TiIrCuAl5 [P3m1] by DFT (PBEsol) → atomic volume 15 Å³ per atom
CO2 [Fm-3m] by hybrid DFT (HSE06) (remark: doubtful: it includes the strain energy of another functional's geometry) → E_form 3.0 eV per atom
La3CoInS7 [P63], ferromagnetically ordered by hybrid DFT (HSE06) → theoretical band gap 0.0 eV
PbTe [P63/mmc], [0001] axis strained uniaxially by +2% by MACE-MPA-0 (machine-learned potential) → strain energy Es 2.204 meV per atom, stress along the uniaxial loading direction (positive for tension) 0.992 GPa
ZrTiS4 [I-4] by GW (G₀W₀@PBE) → theoretical smallest direct gap 3.213 eV
Sr2MgTe3 [P-3m1], P3m1 order with 17% unlike pairs by DD-r2SCANH → theoretical band gap 2.3 eV
ScAl6GaAs8 [P3m1] by DFT (PBEsol) → softest optical mode frequency at q = 0 (negative if unstable) 15.49 cm^-1
MgHg7S4Se4 [P3m1], -1.2% biaxial strain in the (11-20) plane by hybrid DFT (HSE06) → theoretical smallest direct gap 0.201 eV
SrLa2RuO6 [R-3] by HSE12 → theoretical band gap 2.8 eV
GdNiP2 [P4/nmm] by PET-OMat-S (machine-learned potential) → E_form -1.0 eV per atom
Zr2OsSi2 [C2/m] by DFT (LDA) → density of states within about 0.2 eV of the Fermi energy 0.454 states/eV per atom
Pb2SSe [P3m1] by DFT (LDA) (remark: doubtful: it includes the strain energy of another functional's geometry) → E_form -0.4 eV per atom
Zn4N [Pm-3m] by PET-OMAD-S (machine-learned potential) → atomic volume 14 Å³ per atom
CuIn4ScO8 [F-43m] by DFT (r2SCAN) → atomic volume 13 Å³ per atom
RhAg2Cu2Al5 [Cm] by DFT (PBEsol) → E_form -0.3 eV per atom
FeAuSb4 [P2/m], -1.5% (001) biaxial strain by DFT (r2SCAN) → maximum distance from Fe to its first-shell neighbors 2.532 Å, εzz (z normal to the (001) plane) 0.716 %
Co2NiPtAl4 [Pmm2] by MACE-MPA-0 (machine-learned potential) → E_form -0.7 eV per atom
VMo3Se6Te2 [P3m1] by r2SCAN+D3(BJ) → D_calc 6.837 g/cm^3, average nearest-neighbor distance 2.551 Å, lattice parameter along the a axis 3.367 Å, cell length c 26.41 Å, ⟨d⟩ from the V site to its 6 NNs 2.573 Å
Mg2AgO6I [R3], R3 order with 88% unlike pairs by SevenNet-0 (machine-learned potential) → E_form -1.3 eV per atom
orthorhombic CsPbBr3, -0.5% (010) biaxial strain by DFT (r2SCAN) → atomic volume 38 Å³ per atom; vs experiment: unstrained CsPbBr3 (Pnma): volume 39.66 Å³/atom (293 K, diffraction)
Fe3Pt12Cu [P4/mmm] by DFT (r2SCAN) (remark: not the ground state) → transverse wave speed cT in a polycrystalline solid 2.205 km s⁻¹, Debye temperature from elastic constants 301.5 K
BaCa2AlO4F [I4/mcm] by DFT (PBEsol) (remark: doubtful) → orientationally averaged effective hole mass (harmonic average) 1.978 m_0
La2AsSe [Fmmm] by PET-OMat-S (machine-learned potential) → E_form -1.8 eV per atom
CdMnSe2 [Cm], +1.6% biaxial strain in the (001) plane by DFT (PBEsol) → magnetization M 0.0 Bohr magnetons per atom
Fe2Pd5 [C2/c] by DFT (PBEsol) → atomic volume 14 Å³ per atom
TaCo3 [P63/mmc] by PET-OMat-S (machine-learned potential) → E_form -0.2 eV per atom
InBi [P-6m2], +2% uniaxial strain along [0001] by TM (remark: doubtful: it relaxed to a cell whose proportions differ from the given one's by over 8%) → density of states within about 0.2 eV of the Fermi energy 0.532 states/eV per atom, average Fermi velocity 10.75 10⁵ m/s, strain energy Es 1.975 meV per atom, stress along the uniaxial loading direction (positive for tension) 0.927 GPa
CdBe3S3Se [Amm2] by DFT (PBEsol) → orientationally averaged effective hole mass (harmonic average) 0.438 m_0
75R-SiC [R3m] by DFT (r2SCAN) → theoretical band gap 2.3 eV; vs experiment: SiC (phase not stated): band gap 2.3 eV (298 K, one of two polymorphs)
Au2AlGaO4 [R-3m] by DFT (PBEsol) → E_form -1.6 eV per atom
Ni7AlGe2 [I4/mmm], +1.5% biaxial strain in the (001) plane, other dimensions held by MACE-MPA-0 (machine-learned potential) → strain energy Es 5.417 meV per atom, mean in-plane stress σ∥ (positive = tensile) 4.429 GPa
NiGe2SeTe2 [I4/mmm] by PET-OMat-S (machine-learned potential) (remark: not the ground state) → polycrystalline shear modulus in the Voigt-Reuss-Hill approximation 28.87 GPa, Hill Young's modulus EH 71.75 GPa, stiffness matrix element C11 78.10 GPa, stiffness matrix element C12 50.31 GPa, stiffness matrix element C13 7.10 GPa, stiffness matrix element C33 133.5 GPa